CdI2 (P-3m1): calculated and measured properties

Lattice constant c
- calculated, HSE06+D3: 56.45 Å
- measured: 54.68 Å (diffraction)

Volume
- calculated, rVV10: 36.58 Å³/atom
- calculated, HSE06+D3: 37.24 Å³/atom
- calculated, LDA: 34.22 Å³/atom
- calculated, MACE-MPA-0+D3(BJ) (machine-learned potential): 35.21 Å³/atom
- calculated, r²SCAN+D3(BJ): 36.21 Å³/atom
- measured: 35.47 Å³/atom (diffraction)

Lattice constant a
- calculated, HSE06+D3: 4.276 Å
- measured: 4.24 Å (diffraction)